| Compound | Symmetry | System | Method | Remark | Result | observed |
|---|---|---|---|---|---|---|
| fluorite CdF2 | - | under biaxial strain of +0.75% in the (001) plane | DFT-PBEsol | - | volumetric mass density 6.370 g/cc; average nearest-neighbor distance 2.335 Å; d_min(Cd–first shell) 2.335 Å; first-shell Cd bond distance (max.) 2.335 Å; ε_zz (z normal to the (001) plane) -0.580 % | unstrained CdF2 (Fm-3m): density = 6.34 g/cm³ (single crystal) |
| rock-salt ZrC | - | at 12 GPa | PET-OMAD-S (machine-learned potential) | - | polycrystalline shear modulus in the Voigt-Reuss-Hill approximation 161.6 GPa; Hill-averaged Young's modulus 401.0 GPa; elastic modulus C11 582.5 GPa; elastic modulus C12 95.69 GPa; elastic modulus C44 122.1 GPa; Poisson's ratio ν_H in the Hill approximation 0.241 | ZrC (Fm-3m) at ambient pressure: shear modulus = 172 GPa (single crystal, 298 K), Young's modulus = 402 GPa, C44 = 160 GPa (roughly, at room temperature, from phonon dispersion curves), Poisson's ratio = 0.192; ZrC (rock salt (B1), Fm-3m) at ambient pressure: C11 = 470 GPa; ZrC (rock salt, Fm-3m) at ambient pressure: C12 = 98.7 GPa (single crystal) |
| Al2BP3 | I-4m2, #119 | - | revPBE | - | calculated minimum direct band gap 1.044 eV | - |
| Ru2IrNi | P3m1, #156 | - | DFT-r2SCAN | without LO-TO splitting | top zone-centre optical mode 268 cm⁻¹ | - |